Simulation summary

Sc₃Ru₂Ni (space group No. 123), (1 1 0) face, 9.0 Å thick film | vdW-DF3-opt2 | calculated band gap Eg: 0.0 eV
Mo₂Co₃Si₄ (space group No. 44) | r²SCAN | calculated band gap Eg: 0.0 eV
SnI₂ (space group No. 12), isolated sheet, 2 monolayers | HSE03 | calculated band gap Eg: 2.4 eV [experimental value: SnI2 (C2/m): optical gap 2.57 eV (the direct exciton band, at 13 K, by polarised reflectivity, on a single crystal)]
Sb₂Te₅ (space group No. 12), isolated sheet, thickness 1 layer | HISS+SOC | calculated band gap Eg: 1.4 eV
SrAg₂Te₂ (space group No. 139), (1 0 0) face, 4.2 Å thick film | PBEsol | calculated band gap Eg: 0.2 eV
TlCrBF6 (space group P1) | HLE17 | calculated band gap Eg: 2.3 eV
TaNb₄Fe (space group No. 12) | HSE12s | calculated band gap Eg: 0.0 eV
Ag₈Sn (space group No. 139) | HISS | calculated band gap Eg: 0.0 eV
Pr₂BiO₂ (space group No. 139) | HSE06 | calculated band gap Eg: 0.0 eV
Sc₆Ir₅Pt (space group No. 65), (0 1 0) face, 13.3 Å thick film | HSE06 | calculated band gap Eg: 0.0 eV
Cd₂HgTe₃ (space group No. 36), (0 1 0) face, 11.9 Å thick film | HSE06 | calculated band gap Eg: 1.6 eV
VMoRu (space group No. 129), (1 0 1) face, 11.5 Å thick film | HSE06 | calculated band gap Eg: 0.0 eV
Sr₂Ca₂Mg (space group No. 139), (1 0 0) face, 8.3 Å thick film | HSE06 | calculated band gap Eg: 0.0 eV
Tl₂PdHgCl₆ (space group No. 12) | rSCAN | calculated band gap Eg: 1.8 eV
MgGa₂ (space group No. 139), (1 1 0) face, 8.6 Å thick film | HSE06 | calculated band gap Eg: 0.0 eV
Mg2NiO3 (space group P-3m1), (11-20) surface, 4.5 Å film | PBEsol | calculated band gap Eg: 0.3 eV